We ran MACE-MPA-0 (machine-learned potential) on tetragonal Li6O2ClBr in P4/mmm and found that its Voigt–Reuss–Hill shear modulus is 39.81 GPa, its polycrystalline Young's modulus (Hill) is 96.99 GPa, its elastic constant C11 is 99.30 GPa, its elastic constant C12 is 37.42 GPa, its elastic constant C13 is 36.25 GPa and its elastic constant C33 is 97.63 GPa.
When hexagonal Mo3ReS8 in P-6m2 (uniaxial strain ∥ [1-100]: -1.5%) is calculated with PBE+D3(BJ), the mean density of states in a window of roughly ±0.4 eV centred on EF is 0.246 states/eV per atom, the E(ε) − E(0) is 2.206 meV per atom and the axial stress under uniaxial loading (tensile positive) is -2.809 GPa.
We ran GGA-PBEsol on rhombohedral Al2CTe in R3m (uniaxial strain ∥ [1-100]: -2%) and found that its c is 20.08 Å, its mass per unit volume is 4.293 g/cm^3, its mean nearest-neighbour distance is 2.133 Å, its shortest bond length from Al to its first coordination sphere is 1.934 Å, its distance from Al to its farthest first-shell neighbor is 2.101 Å and its average lateral strain is 0.404 %.
We ran GGA-PBEsol on orthorhombic Sc3RuIr2P3 in Amm2 and found that its lattice constant a is 3.795 Å, its lattice parameter b is 11.00 Å, its c is 6.355 Å, its mass per unit volume is 8.932 g/cm^3, its mean nearest-neighbour distance is 2.505 Å and its shortest bond length from P to its first coordination sphere is 2.414 Å.
We ran PET-OMat-S+D3(BJ) (machine-learned potential) on rhombohedral Bi2Se3 in R-3m (remark: without LO-TO splitting) and found that its highest optical phonon frequency at Γ is 178 cm^-1. As measured, it has a highest zone-centre phonon of 180 cm⁻¹ (bulk A1g(2) mode, cooled in He-flow cryostat, Raman scattering).
When trigonal Sb5GaN4As2 in P31m is calculated with r²SCAN, the volume is 21 Å3/atom.
We ran CHGNet 0.3.0 (machine-learned potential) on monoclinic ordered Si1.5Ge1.5N4 in Pm (ε_biax = +0.5% in the (001) plane) and found that its E(ε) − E(0) is 0.451 meV per atom and its mean in-plane stress σ∥ (positive = tensile) is 1.239 GPa.
When orthorhombic Nb2WMoSe8 in Pmm2 is calculated with GFN1-xTB (tight binding) (remark: without LO-TO splitting), the highest optical phonon frequency at Γ is 287 cm^-1.
When Y3ScO6 in R-3 is calculated with PW91 (remark: doubtful: it includes the strain energy of another functional's geometry), the E − E(P3m1) is -114.1 meV per atom.
We ran GGA-PBE on CePdBi in F-43m and found that its net spin moment is 0.3 μ_B/atom.
We ran r2SCAN+rVV10 on Al4C2Sn in R3m (at 2 GPa) and found that its mean density of states in a window of roughly ±0.2 eV centred on EF is 0.210 states/eV per atom.
We ran DFT-LDA on orthorhombic Ni2InAs in Pmn21 and found that its formation energy per atom is -0.3 eV/atom.
When ScAlO3 in P63/mmc is calculated with MACE-MPA-0+D3(BJ) (machine-learned potential), the K0 is 199 GPa. In the lab, ScAlO3 (orthorhombic perovskite, Pnma) shows a bulk modulus of 232 GPa (298 K).
We ran HSEsol on YNbO4 in P2/c and found that its computed lowest direct band-gap energy E_dir is 5.272 eV. Experiment gives YNbO4 (monoclinic fergusonite, C2/c) a band gap of 4.56 eV (powder, 300 K, diffuse reflectance).
We ran GGA-PBE on tetragonal BaLaGaO4 in I4mm and found that its elastic constant C13 is 85.78 GPa, its elastic constant C44 is 51.80 GPa, its νH is 0.300, its longitudinal acoustic velocity (polycrystalline average) is 5.240 km/s, its shear sound speed (polycrystalline) is 2.802 km/s and its Debye temperature (elastic) is 380.9 K.
We ran PET-OMat-S (machine-learned potential) on orthorhombic Ag3Cu3Bi2 in Pmm2 and found that its Voigt–Reuss–Hill shear modulus is 21.69 GPa and its polycrystalline Young's modulus (Hill) is 59.28 GPa.